Calculated properties

chalcopyrite cadmium silicon phosphide
functional: WC
calculated largest Eg near the Fermi energy: 1.279 eV
calculated E_gap (HOMO-LUMO): 1.279 eV
lab value: band gap = 2.2 eV

Cs2PdH4 (I4/mmm)
functional: PBEsol+DMFT
calculated Eg: 2.86 eV

Hf2Ta2C3 (11-20) (R3m), 6.4 Å film
functional: hybrid DFT (HSE06)
WF: 3.35 eV

Co3CuAl (P2/m)
functional: PET-OMat-S (machine-learned potential)
bulk modulus B0: 155 GPa